Calculated properties

Calculations on CdAlS2Cl (P2/m) with DFT (LDA) yield a hole mass (harmonic mean over directions) of 0.777 m_e.
With PBE+D3(BJ), we obtain for HfSSe (P3m1) (+2% uniaxial strain along [11-20], other dimensions held) (remark: without LO-TO splitting) a highest zone-center phonon frequency of 298 cm-1.
With DFT-PBEsol, we obtain for hexagonal CaCdGe (P-62m, No. 189) a formation energy of -0.54 eV/atom.
With PBEsol+D3(BJ), we obtain for monoclinic ordered AlP0.25As0.75 (Cm, No. 8) (remark: doubtful) a mean electron effective mass of 0.34 m_e.
With DFT-PBEsol, we obtain for rhombohedral lithium bismuthate (LiBiO3) (R-3, No. 148) a lowest optical phonon at the zone centre (negative if imaginary) of 88.41 cm⁻¹, a mean electronic relative permittivity of 5.072 and a long-wavelength refractive index (mean over directions) of 2.252.
With PBE+U, we obtain for triclinic sodium nickel dioxide (NaNiO2) (P-1, No. 2) a largest spin moment on one atom of 1.088 μB. Experiment gives NaNiO2 (monoclinic Jahn-Teller distorted layered structure, C2/m) an ordered moment of 1 μB (powder, for Ni, neutron diffraction).
Calculations on triclinic YSc2AlN4 (P1, No. 1) (P1 ordered phase, 58% dissimilar pairs) with SCAN (remark: doubtful: it includes the strain energy of another functional's geometry) yield an energy relative to the Cm order with 54% unlike pairs of 27.97 meV/atom.
Calculations on TaNbFe4In2 (R-3m) (-1.2% biaxial strain in the (0001) plane) with revPBE yield a calculated band gap of 0.00 eV.
With optB88-vdW, we obtain for monoclinic ordered W0.5Mo0.5S0.75Te1.25 (Pm, No. 6) ([100] axis strained uniaxially by -0.75%) a volume of 24.2 Å³/atom.
With DFT-PBEsol, we obtain for cubic lead(II) titanate (Pm-3m, No. 221) a lattice constant a of 3.918 Å, a density of 8.367 g/cm³, a mean distance to the nearest neighbour of 2.121 Å and a shortest distance from Pb to another atom of 2.771 Å. Experiment gives PbTiO3 (Pm-3m) a = 3.96 Å (cubic perovskite). Experiment gives PbTiO3 (tetragonal, P4mm) a density of 7.95 g/cm³ (single crystal, 293 K).
With DFT-PBEsol, we obtain for cubic elemental iron (Fe) (Fm-3m, No. 225) (ferromagnetic) a volume of 10.0 Å³/atom. In the lab, Fe (Fm-3m) shows a volume of 11.58 Å³/atom (diffraction).
With revPBE, we obtain for orthorhombic ScAlPAs (Pmm2, No. 25) a calculated band gap of 0.93 eV.
With DFT-PBE, we obtain for orthorhombic FeNiB2 (Pmc21, No. 26) (applied [001]–[010] shear of +0.75%) (remark: doubtful) a density of states within about 0.2 eV of the Fermi level of 0.215 states/eV per atom.
Calculations on monoclinic CoNiGeSi (Pm, No. 6) with LAK (remark: doubtful: it includes the strain energy of another functional's geometry) yield a formation energy of -0.09 eV/atom.
Calculations on a sheet of Sb2SeTe2 (under an in-plane biaxial strain of +3%) with PET-OMat-S (machine-learned potential) yield a lowest optical phonon at the zone centre (negative if imaginary) of 45.18 cm⁻¹.
With optB88-vdW, we obtain for spinel Ni3O4 a density of states within about 0.4 eV of the Fermi level of 0.619 states/eV per atom.
Calculations on tetragonal CGSe (CuGaSe2) (P4/mmm, No. 123) with PET-MAD-S 1.6 (machine-learned potential) yield a volume of 18.2 Å³/atom. In the lab, CuGaSe2 (I-42d) shows a volume of 21.76 Å³/atom (293 K, diffraction).
With DFT-PBEsol, we obtain for Al2NP (R3m) (+3% biaxial strain in the (0001) plane) a volume of 15.6 Å³/atom.
Calculations on tetragonal ordered In0.75Ga0.25Te (I422, No. 97) ([001] axis strained uniaxially by -0.8%) with MACE-MPA-0 (machine-learned potential) yield a volume of 32.4 Å³/atom.
Calculations on tetragonal NiCoPt6 (P4mm, No. 99) with DFT-PBEsol (remark: not the ground state) yield a formation energy of -0.06 eV/atom.
Calculations on trigonal ordered W0.5Mo0.5S1.5Se0.5 (P3m1, No. 156) (ε_biax = +2% in the (0001) plane) with r2SCAN+D3(BJ)-ATM (remark: without LO-TO splitting) yield a highest zone-center phonon frequency of 440 cm-1.
With PBE+SOC, we obtain for trigonal VNbN2 (P3m1, No. 156) (under 3 GPa pressure) a density of states within about 0.2 eV of the Fermi level of 0.537 states/eV per atom and a mean Fermi velocity of 2.691 10⁵ m/s.
Calculations on 1T-PtSe2 (P-3m1) (-2% uniaxial strain along [0001]) with PBE+D3(BJ) (remark: without LO-TO splitting) yield a highest zone-center phonon frequency of 216 cm-1.
With DFT-PBE, we obtain for tetragonal Y3InN4 (I4/mmm, No. 139) (remark: doubtful: it includes the strain energy of another functional's geometry) a formation energy of -1.43 eV/atom.
With r2SCAN+D3(BJ), we obtain for monoclinic ordered SnPtS3.5Se0.5 (Cm, No. 8) (+3% strain along [100], no Poisson relaxation) a calculated smallest direct gap of 1.674 eV.
Calculations on VNb2MoSi8 (P4/mmm) with DFT-PBE yield a calculated band gap of 0.00 eV.
With r2SCAN+rVV10, we obtain for hexagonal MoReTe4 (P-6m2, No. 187) (under 3 GPa pressure) a density of states within about 0.2 eV of the Fermi level of 0.553 states/eV per atom.
With DFT-PBEsol, we obtain for monoclinic In4Al2N5Sb (Cm, No. 8) a density of states within about 0.4 eV of the Fermi level of 0.206 states/eV per atom.
Calculations on monoclinic SnGeSiN4 (Pm, No. 6) (ε_biax = -1.2% in the (100) plane) with DFT-PBE (remark: doubtful) yield a hole mass (harmonic mean over directions) of 4.418 m_e.
Calculations on NaCrSe2 (C2/m) (at 3 GPa) with DFT-PBE (remark: not the ground state) yield a hole mass (harmonic mean over directions) of 0.490 m_e and a largest spin moment on one atom of 2.757 μB. When NaCrSe2 (R-3m) at ambient pressure is measured, the ordered moment is 2.3 μB (for Cr, neutron diffraction).
With DFT-PBE, we obtain for tetragonal Tl5Sb4Bi (I-4m2, No. 119) a lowest optical phonon at the zone centre (negative if imaginary) of 13.47 cm⁻¹.
With PW91, we obtain for a sheet of ordered Mo0.5W0.5Se2 (remark: doubtful: it includes the strain energy of another functional's geometry) a formation energy of -0.63 eV/atom.